First-principles data

- CuZr2S4 (Fd-3m): r2SCAN+rVV10 crystallographic density D_x 4.46 g/cm^3, decomposition energy (negative if stable) -5 meV/atom, cohesive energy 5.61 eV atom⁻¹, DOS at E_F 0.38 per eV per atom
- Sr2CrSbO6 (C2/m): r2SCAN+U maximum on-site magnetic moment 2.43 μ_B, magnetisation μ_0M 0.00 T, FM stabilisation energy against the most favourable competing order -1 meV per magnetic atom [experimental value: Sr2CrSbO6 (P-1): ordered moment 2.368 μB (for Cr, 2 K, neutron powder diffraction)]